{"formula": "monoclinic lanthanum bismuth oxide La2BiO3", "sg": "C2/m", "xc": "MACE-MPA-0 (machine-learned potential)", "remark": "doubtful", "volume [Å³/atom]": 24.6}
{"formula": "NaLa2CsTe4", "sg": "P2/m", "xc": "B3LYP", "lowest optical phonon at the zone centre (negative if imaginary) [cm⁻¹]": -48.00}
{"formula": "triclinic Ca2AsP7", "sg": "P1", "xc": "DFT-PBEsol", "shear modulus (Hill average) [GPa]": 20.99, "Young's modulus (Hill average) [GPa]": 55.12, "Poisson's ratio (Hill average)": 0.313, "longitudinal speed of sound in a polycrystal [km/s]": 5.364, "transverse speed of sound in a polycrystal [km/s]": 2.798}
{"formula": "tetragonal calcium tin telluride CaSnTe2", "sg": "P4/mmm", "xc": "DFT (LDA)", "bulk modulus [GPa]": 48}
{"formula": "orthorhombic sodium thallium chloride Na2TlCl3", "sg": "Immm", "xc": "hybrid DFT (HSE06)", "elastic Debye temperature [K]": 173.8}
{"formula": "Sc2Al3Ge", "sg": "R-3m", "xc": "HISS", "density of states within about 0.2 eV of the Fermi level [states/eV per atom]": 0.237, "shear modulus (Hill average) [GPa]": 77.47, "Young's modulus (Hill average) [GPa]": 184.3, "elastic constant C11 [GPa]": 198.3, "elastic constant C12 [GPa]": 50.59, "elastic constant C13 [GPa]": 49.68}
{"formula": "tetragonal Y2SiTe", "sg": "P4/mmm", "xc": "DFT (LDA)", "remark": "without LO-TO splitting", "highest zone-center phonon frequency [cm-1]": 245}
{"formula": "tetragonal hafnium molybdenum nickel germanide HfMoNi2Ge4", "sg": "P4mm", "xc": "hybrid DFT (HSE06)", "formation energy [eV/atom]": -0.35}
{"formula": "FeAsTe", "sg": "P21/c", "case": "-3% uniaxial strain along [010]", "xc": "DFT (r2SCAN)", "volume [Å³/atom]": 17.5}
{"formula": "tetragonal lanthanum lutetium niobium oxide LaLuNb2O8", "sg": "I-4", "xc": "HSE06+BSE", "remark": "doubtful", "binding energy of the lowest direct exciton [eV]": 0.879, "energy of the lowest bright exciton [eV]": 5.047, "refractive index at 589 nm with excitons": 2.195}
{"formula": "tetragonal intermetallic LaGa3Al", "sg": "I4mm", "xc": "MACE-MPA-0 (machine-learned potential)", "shear modulus (Hill average) [GPa]": 22.01, "Young's modulus (Hill average) [GPa]": 59.06, "elastic constant C11 [GPa]": 74.57, "elastic constant C12 [GPa]": 51.08, "elastic constant C13 [GPa]": 56.76, "elastic constant C33 [GPa]": 82.80}
{"formula": "tetragonal intermetallic ZrTaGa4Al6", "sg": "I-42m", "xc": "DFT-PBEsol", "remark": "doubtful", "energy of mixing from TaGa2Al3 and ZrGa2Al3 in the P-4m2 structure [meV/atom]": 4.379}
{"formula": "MgYAgCu", "sg": "F-43m", "xc": "PET-OMat-S (machine-learned potential)", "longitudinal speed of sound in a polycrystal [km/s]": 3.698, "transverse speed of sound in a polycrystal [km/s]": 1.417, "elastic Debye temperature [K]": 176.2}
{"formula": "TaAgAl", "sg": "I4mm", "case": "on the lattice of TaPtAl", "xc": "DFT-PBEsol", "phonon-limited resistivity at 300 K [μΩ cm]": 25.9}
{"formula": "Mg2MnHgTe4", "sg": "P3m1", "case": "on the lattice of Mg2CdHgTe4", "xc": "hybrid DFT (HSE06)", "calculated band gap [eV]": 1.28}
{"formula": "trigonal CrMoSi4C6", "sg": "P3m1", "xc": "PBEsol+DMFT", "largest lasting moment of a d shell in the paramagnet [μB]": 1.598, "largest instantaneous moment of a d shell [μB]": 2.341}
{"formula": "β-bismuth tetratitanate", "case": "biaxially strained by +2% in the (001) plane, cell otherwise fixed", "xc": "DFT-PBEsol", "lowest optical phonon at the zone centre (negative if imaginary) [cm⁻¹]": -61.80}
{"formula": "tetragonal indium aluminum phosphide InAlP2", "sg": "P-4m2", "case": "(001) biaxial strain, ε = +1%", "xc": "WC", "volume [Å³/atom]": 23.3}
{"formula": "orthorhombic La2Y2O4TeSe", "sg": "Amm2", "xc": "AM05", "hole mass (harmonic mean over directions) [m_e]": 0.554}
{"formula": "orthorhombic intermetallic Hf5Cr", "sg": "Cmmm", "xc": "PET-OMat-S (machine-learned potential)", "remark": "without LO-TO splitting", "highest zone-center phonon frequency [cm-1]": 218}
{"formula": "orthorhombic Ir2AsPO8", "sg": "Imm2", "xc": "DFT (r2SCAN)", "density [g/cm³]": 8.714, "mean distance to the nearest neighbour [Å]": 1.783, "lattice constant a [Å]": 6.297, "lattice constant b [Å]": 6.357, "lattice constant c [Å]": 5.887, "mean distance from As to its 6 nearest neighbours [Å]": 1.894}
{"formula": "trigonal Zn2Hg4Se5Te", "sg": "P3m1", "xc": "PET-OMAD-S (machine-learned potential)", "volume [Å³/atom]": 27.5}
{"formula": "trigonal intermetallic Ta2TiRh9", "sg": "P-3m1", "xc": "DFT (r2SCAN)", "remark": "without LO-TO splitting", "highest zone-center phonon frequency [cm-1]": 261}
{"formula": "orthorhombic Al3NPAs", "sg": "Imm2", "case": "+1% axial strain in the [010] direction", "xc": "DFT-PBEsol", "remark": "without LO-TO splitting", "highest zone-center phonon frequency [cm-1]": 503}
{"formula": "rhombohedral intermetallic Mo2Cr3Fe", "sg": "R-3m", "case": "-3% axial strain in the [11-20] direction", "xc": "hybrid DFT (HSE06)", "remark": "without LO-TO splitting", "highest zone-center phonon frequency [cm-1]": 364}
{"formula": "rhombohedral potassium lanthanum oxide KLaO2", "sg": "R-3m", "xc": "PET-MAD-S 1.6 (machine-learned potential)", "volume [Å³/atom]": 18.5, "lab value": "volume = 18.49 Å³/atom (diffraction)"}
{"formula": "tetragonal potassium selenide KSe8", "sg": "I4/mmm", "xc": "DFT-PBEsol", "lowest optical phonon at the zone centre (negative if imaginary) [cm⁻¹]": -79.51}
{"formula": "tetragonal titanium tantalum carbide TiTaC2", "sg": "P4mm", "xc": "optB88-vdW", "remark": "doubtful: it includes the strain energy of another functional's geometry", "formation energy [eV/atom]": -0.95}
{"formula": "rhombohedral intermetallic MnCo4Ga3", "sg": "R-3m", "case": "(0001) biaxial strain, ε = -2.4%", "xc": "HISS", "calculated band gap [eV]": 0.00}
{"formula": "triclinic indium gold bismuth antimonide In3Au6BiSb2", "sg": "P1", "xc": "DFT (r2SCAN)", "volume [Å³/atom]": 22.4}
{"formula": "HgPb2Cl4", "sg": "C2/m", "xc": "PET-OMAD-S (machine-learned potential)", "lowest optical phonon at the zone centre (negative if imaginary) [cm⁻¹]": 11.61}
{"formula": "tetragonal intermetallic YCoAl5", "sg": "P4/mmm", "xc": "DFT-PBEsol", "density of states within about 0.2 eV of the Fermi level [states/eV per atom]": 0.275, "shear modulus (Hill average) [GPa]": 75.19, "Young's modulus (Hill average) [GPa]": 180.2, "elastic constant C11 [GPa]": 207.8, "elastic constant C12 [GPa]": 44.27, "elastic constant C13 [GPa]": 44.54}